According to PBEsol, ordered Ga0.5Al0.5N (space group P4/mmm) (-3% [001] uniaxial strain) has a lattice constant a of 2.957 Å, a lattice parameter c of 4.019 Å, a density of 5.895 g/cm^3, an avg. NN distance r_NN of 2.009 Å, a minimum first-shell coordination distance d_min of Al of 2.009 Å and a d_max from Al to its first coordination shell of 2.091 Å.

According to PBEsol, B2 NiAl (space group Pm-3m) (under an applied pressure of 2.5 GPa) has a lattice constant a of 2.849 Å, a density of 6.153 g/cm^3, an avg. NN distance r_NN of 2.467 Å, a minimum first-shell coordination distance d_min of Al of 2.467 Å, a d_max from Al to its first coordination shell of 2.467 Å and a relative volume variation of -1.434 %. Measurements on NiAl (CsCl type, Pm-3m) at ambient pressure find a = 2.88 Å (298 K). Measurements on NiAl (Pm-3m) at ambient pressure find a density of 5.86 g/cm³.

At the PBEsol level, δ-AuSn (space group P6_3/mmc) shows a lattice constant a of 4.336 Å, a lattice parameter c of 5.534 Å, a density of 11.63 g/cm^3, an avg. NN distance r_NN of 2.814 Å, a minimum first-shell coordination distance d_min of Sn of 2.860 Å and a d_max from Sn to its first coordination shell of 2.860 Å. As measured, AuSn (P63/mmc) has a = 4.314, c = 5.512 Å (NiAs type) and a density of 11.6 g/cm³ (NiAs type).

According to PBEsol, wurtzite BN has a lattice constant a of 2.542 Å, a lattice parameter c of 4.204 Å, a density of 3.502 g/cm^3, an avg. NN distance r_NN of 1.560 Å, a minimum first-shell coordination distance d_min of N of 1.560 Å and a d_max from N to its first coordination shell of 1.574 Å. Experimentally, it has a = 2.55, c = 4.215 Å (wurtzite (B4), X-ray powder diffraction) and a density of 3.48 g/cm³ (wurtzite, 300 K).

At the PBEsol level, sphalerite ZnSe (+1% [111] uniaxial strain) shows a lattice constant a of 5.640 Å, a density of 5.346 g/cm^3, an avg. NN distance r_NN of 2.440 Å, a minimum first-shell coordination distance d_min of Se of 2.440 Å, a d_max from Se to its first coordination shell of 2.448 Å and a mean transverse normal strain of -0.247 %. Experimentally, unstrained ZnSe (F-43m) has a density of 5.27 g/cm³ (300 K). Experimentally, unstrained ZnSe (cF8, F-43m) has a = 5.66 Å.

According to PBEsol, ordered Mg0.5Zn0.5Se (space group R-3m) (-1% biaxial strain parallel to (0001)) has a lattice constant a of 3.755 Å, a lattice parameter c of 18.71 Å, a density of 5.398 g/cm^3, an avg. NN distance r_NN of 2.652 Å, a minimum first-shell coordination distance d_min of Mg of 2.710 Å and a d_max from Mg to its first coordination shell of 2.710 Å.

According to PBEsol, Ti2InC MAX phase has a lattice constant a of 3.108 Å, a lattice parameter c of 14.03 Å, a density of 6.300 g/cm^3 and an avg. NN distance r_NN of 2.330 Å. When it is measured, a = 3.134, c = 14.077 Å (polycrystal, X-ray diffraction) and the density is 6.2 g/cm³ (theoretical density from lattice parameters).

At the PBEsol level, α-AlH3 (under an applied pressure of 20 GPa) shows a lattice constant a of 3.907 Å, a lattice parameter c of 11.03 Å, a density of 2.051 g/cm^3, an avg. NN distance r_NN of 1.664 Å, a minimum first-shell coordination distance d_min of H of 1.664 Å and a d_max from H to its first coordination shell of 1.664 Å. As measured, AlH3 (R-3c) at ambient pressure has a density of 1.48 g/cm³. As measured, AlH3 (α, R-3c) at ambient pressure has a = 4.449, c = 11.804 Å.

According to PBEsol, gallium aluminum antimonide (Ga2AlSb3) (space group I-4m2) has a lattice constant a of 4.352 Å, a lattice parameter c of 18.27 Å, a density of 5.104 g/cm^3 and an avg. NN distance r_NN of 2.653 Å.

According to PBEsol, wurtzite InN (space group P63mc) (-0.5% uniaxial strain along [0001]) has a lattice constant a of 3.546 Å, a lattice parameter c of 5.692 Å, a density of 6.904 g/cm^3, an avg. NN distance r_NN of 2.158 Å, a minimum first-shell coordination distance d_min of In of 2.158 Å and a d_max from In to its first coordination shell of 2.164 Å. Experimentally, unstrained InN (P63mc) has a density of 6.81 g/cm³ (298 K). Experimentally, unstrained InN (wurtzite, P63mc) has a = 3.544, c = 5.718 Å.

At the PBEsol level, wurtzite CuCl (space group P63mc) shows a lattice constant a of 3.719 Å, a lattice parameter c of 6.193 Å, a density of 4.431 g/cm^3 and an avg. NN distance r_NN of 2.275 Å. Experimentally, CuCl (P63mc) has a = 3.91, c = 6.42 Å (wurtzite, high-temperature phase). Experimentally, CuCl (γ, zincblende, F-43m) has a density of 4.14 g/cm³.

According to PBEsol, ordered Mg0.5Zn0.5O (space group P3m1) (-0.75% biaxial strain parallel to (0001)) has a lattice constant a of 3.241 Å, a lattice parameter c of 5.168 Å, a density of 4.298 g/cm^3, an avg. NN distance r_NN of 1.966 Å, a minimum first-shell coordination distance d_min of Mg of 1.957 Å and a d_max from Mg to its first coordination shell of 1.984 Å.

According to PBEsol, ordered In0.5Ga0.5N (space group P-4m2) has a lattice constant a of 3.339 Å, a lattice parameter c of 9.557 Å, a density of 6.627 g/cm^3 and an avg. NN distance r_NN of 2.033 Å.

According to PBEsol, CoPtNiAl3 intermetallic (space group P4mm) has a lattice constant a of 2.836 Å, a lattice parameter c of 9.271 Å, a density of 8.766 g/cm^3 and an avg. NN distance r_NN of 2.496 Å.

At the PBEsol level, fcc Ti shows a lattice constant a of 4.057 Å, a density of 4.762 g/cm^3, an avg. NN distance r_NN of 2.869 Å, a minimum first-shell coordination distance d_min of Ti of 2.869 Å and a d_max from Ti to its first coordination shell of 2.869 Å. Measurements on Ti (P63/mmc) find a density of 4.5 g/cm³ (wire). Measurements on Ti (fcc, Fm-3m) find a = 4.116 Å (film, nanostructure, nanocrystalline, ECR plasma sputtered on NaCl, X-ray and electron diffraction).

At the PBEsol level, AlSb (space group F-43m) shows a lattice constant a of 6.169 Å, a density of 4.209 g/cm^3, an avg. NN distance r_NN of 2.671 Å and an avg. distance from Al to its 4 NNs of 2.671 Å. Measurements on it find a = 6.136 Å (sphalerite, 298 K) and a density of 4.26 g/cm³ (cubic, 298 K).

At the PBEsol level, ordered Ta0.5Nb0.5Mo (space group Cmm2) shows a lattice constant a of 3.186 Å, a lattice parameter b of 4.577 Å, a lattice parameter c of 8.972 Å, a density of 11.82 g/cm^3 and an avg. NN distance r_NN of 2.701 Å.

According to PBEsol, In2AlP3 (space group Imm2) has a lattice constant a of 4.056 Å, a lattice parameter b of 12.16 Å, a lattice parameter c of 5.736 Å, a density of 4.103 g/cm^3 and an avg. NN distance r_NN of 2.424 Å.

According to PBEsol, Nb2AlC MAX phase (space group P63/mmc) (at 6 GPa) has a lattice constant a of 3.059 Å, a lattice parameter c of 13.71 Å, a density of 6.719 g/cm^3, an avg. NN distance r_NN of 2.320 Å, a minimum first-shell coordination distance d_min of C of 2.155 Å and a d_max from C to its first coordination shell of 2.155 Å. As measured, Nb2AlC (P63/mmc) at ambient pressure has a = 3.107, c = 13.888 Å (polycrystal, aluminium-poor samples) and a density of 6.5 g/cm³.

At the PBEsol level, scheelite-type SrMoO4 (space group I4_1/a) shows a lattice constant a of 5.390 Å, a lattice parameter c of 11.90 Å, a density of 4.755 g/cm^3, an avg. NN distance r_NN of 1.908 Å and an avg. distance from Mo to its 4 NNs of 1.777 Å. As measured, it has a = 5.395, c = 12.026 Å (diffraction) and a density of 4.662 g/cm³ (298 K).

At the PBEsol level, zinc-blende AlAs (space group F-43m) shows a lattice constant a of 5.679 Å, a density of 3.695 g/cm^3 and an avg. NN distance r_NN of 2.459 Å. Experiment gives it a = 5.662 Å (sphalerite, 298 K) and a density of 3.76 g/cm³ (zincblende).

According to PBEsol, InTe-II has a lattice constant a of 6.159 Å, a density of 6.893 g/cm^3, an avg. NN distance r_NN of 3.079 Å, a minimum first-shell coordination distance d_min of In of 3.079 Å and a d_max from In to its first coordination shell of 3.079 Å. Measurements on it find a = 6.154 Å. Measurements on InTe (tetragonal, I4/mcm) find a density of 6.29 g/cm³.

At the PBEsol level, ZnGeN2 (space group R-3m) (-2.4% biaxial strain parallel to (0001)) shows a lattice constant a of 2.886 Å, a lattice parameter c of 15.24 Å, a density of 7.528 g/cm^3, an avg. NN distance r_NN of 2.051 Å, a minimum first-shell coordination distance d_min of Zn of 2.193 Å and a d_max from Zn to its first coordination shell of 2.193 Å.

At the PBEsol level, OsAl2 (space group I4/mmm) (+1% biaxial strain in the (110) plane) shows a lattice constant a of 3.164 Å, a lattice parameter c of 8.371 Å, a density of 9.678 g/cm^3, an avg. NN distance r_NN of 2.598 Å, a minimum first-shell coordination distance d_min of Os of 2.598 Å and a d_max from Os to its first coordination shell of 3.164 Å. In experiments on unstrained OsAl2 (MoSi2 type, I4/mmm), a = 3.162, c = 8.302 Å.

At the PBEsol level, antifluorite Na2S shows a lattice constant a of 6.509 Å, a density of 1.879 g/cm^3 and an avg. NN distance r_NN of 2.819 Å. Experimentally, it has a = 6.526 Å (antifluorite) and a density of 1.856 g/cm³ (cubic, 287 K).

According to PBEsol, ceria (CeO2) (space group Fm-3m) (-2% [111] uniaxial strain) has a lattice constant a of 5.389 Å, a density of 7.307 g/cm^3, an avg. NN distance r_NN of 2.297 Å, a minimum first-shell coordination distance d_min of Ce of 2.297 Å, a d_max from Ce to its first coordination shell of 2.346 Å and a mean transverse normal strain of 0.753 %. When unstrained CeO2 (Fm-3m) is measured, the density is 7.13 g/cm³ (298 K). When unstrained CeO2 (fluorite, Fm-3m) is measured, a = 5.41 Å (X-ray diffraction).

According to PBEsol, γ-MoC (under an applied pressure of 10 GPa) has a lattice constant a of 2.866 Å, a lattice parameter c of 2.788 Å, a density of 9.037 g/cm^3, an avg. NN distance r_NN of 2.164 Å, a minimum first-shell coordination distance d_min of Mo of 2.164 Å and a d_max from Mo to its first coordination shell of 2.164 Å. In the lab, MoC (γ, hexagonal, P-6m2) at ambient pressure shows a = 2.9 Å and a density of 8.7 g/cm³.

At the PBEsol level, B3 BeTe shows a lattice constant a of 5.610 Å, a density of 5.141 g/cm^3, an avg. NN distance r_NN of 2.429 Å and an avg. distance from Te to its 4 NNs of 2.429 Å. Experiment gives it a = 5.61 Å (sphalerite) and a density of 5.09 g/cm³ (zincblende, calculated (X-ray) density).

According to PBEsol, AgAl3 intermetallic (space group I4/mmm) has a lattice constant a of 4.031 Å, a lattice parameter c of 8.097 Å, a density of 4.767 g/cm^3 and an avg. NN distance r_NN of 2.850 Å.

At the PBEsol level, Pd (space group Fm-3m) (under an applied pressure of 2 GPa) shows a lattice constant a of 3.863 Å, a density of 12.26 g/cm^3, an avg. NN distance r_NN of 2.731 Å, a minimum first-shell coordination distance d_min of Pd of 2.731 Å, a d_max from Pd to its first coordination shell of 2.731 Å and a relative volume variation of -0.949 %. In experiments on Pd (Fm-3m) at ambient pressure, the density is 12 g/cm³ (near STP). In experiments on Pd (cubic, Fm-3m) at ambient pressure, a = 3.89 Å.

According to PBEsol, La2O2Te (space group I4/mmm) (+3% biaxial strain parallel to (001)) has a lattice constant a of 4.204 Å, a lattice parameter c of 12.63 Å, a density of 6.505 g/cm^3, an avg. NN distance r_NN of 2.628 Å, a minimum first-shell coordination distance d_min of La of 2.385 Å and a d_max from La to its first coordination shell of 2.385 Å. Experiment gives unstrained La2O2Te (I4/mmm) a = 4.113, c = 13.08 Å (diffraction).

At the r2SCAN level, B2NAs (space group P-4m2) (under an applied pressure of 9 GPa) shows a lattice constant a of 2.949 Å, a lattice parameter c of 4.230 Å, a density of 4.992 g/cm^3, an avg. NN distance r_NN of 1.758 Å, a minimum first-shell coordination distance d_min of N of 1.692 Å and a d_max from N to its first coordination shell of 1.692 Å.